Within r2SCAN, monoclinic FeSbTe (P2_1/c, No. 14) is found to have a largest atomic magnetic moment of 1.51 μB, a magnetization of 0.00 T, an abs((N_↑ − N_↓)/(N_↑ + N_↓)) at EF of 0.0 % and a ferromagnetic stabilization energy relative to the lowest competing magnetic order of -108 meV per magnetic atom.
orthorhombic OsOCl2 (Immm, No. 71) was studied in r2SCAN, where its largest atomic magnetic moment equals 0.38 μB, its magnetization equals 0.00 T and its ferromagnetic stabilization energy relative to the lowest competing magnetic order equals -39 meV per magnetic atom.
Within r2SCAN, tetragonal YbRu2Ge2 (I4/mmm, No. 139) is found to have a largest atomic magnetic moment of 0.31 μB, a magnetization of 0.00 T, an abs((N_↑ − N_↓)/(N_↑ + N_↓)) at EF of 0.0 % and a ferromagnetic stabilization energy relative to the lowest competing magnetic order of -4 meV per magnetic atom. Experiment gives YbRu2Ge2 (I4/mmm) an ordered moment of 2.9 μB (for Yb, give or take 0.3, the maximum of a sine-wave modulation, at 1.9 K, by neutron diffraction, on a polycrystal).
Within r2SCAN, tetragonal CaSc4P4 (I4/mmm, No. 139) is found to have a largest atomic magnetic moment of 0.05 μB, a magnetization of 0.03 T and an abs((N_↑ − N_↓)/(N_↑ + N_↓)) at EF of 53 %.
Within r2SCAN, monoclinic lithium nickel dioxide (P2_1/c, No. 14) (remark: the magnetic order is undecided) is found to have a largest atomic magnetic moment of 0.84 μB, a magnetization of 0.00 T and a ferromagnetic stabilization energy relative to the lowest competing magnetic order of 0.0 meV per magnetic atom.
Within r2SCAN, tetragonal AgFeSe2 (P-4m2, No. 115) is found to have a largest atomic magnetic moment of 3.47 μB, a magnetization of 0.00 T and a ferromagnetic stabilization energy relative to the lowest competing magnetic order of -382 meV per magnetic atom.
KMn2AsSe (I4mm) was studied in r2SCAN, where its largest atomic magnetic moment equals 4.00 μB, its magnetization equals 0.00 T and its ferromagnetic stabilization energy relative to the lowest competing magnetic order equals -438 meV per magnetic atom.
rock-salt CoO (Fm-3m) was studied in HSE06, where its largest atomic magnetic moment equals 2.61 μB, its magnetization equals 0.00 T and its ferromagnetic stabilization energy relative to the lowest competing magnetic order equals -67 meV per magnetic atom. In the lab, CoO (Fm-3m) shows an ordered moment of 3.98 μB (for Co).